Calculated properties

CaMg2As2 in P-3m1, -0.75% equibiaxial strain in (0001) | DFT (PBEsol) | volume: 22.7 Å³ per atom; vs experiment: unstrained CaMg2As2 (P-3m1): volume 23.26 Å³/atom (diffraction)
Ca2Sb in I4/mmm | PET-OMAD-S (machine-learned potential) | volume: 30.4 Å³ per atom; vs experiment: Ca2Sb (I4mm): volume 30.04 Å³/atom (diffraction)
ordered Sc0.5Al0.5N in P3m1 | revTPSS | volume: 12.5 Å³ per atom
NiCuAl2 in R3m | DFT-LDA | volume: 12.6 Å³ per atom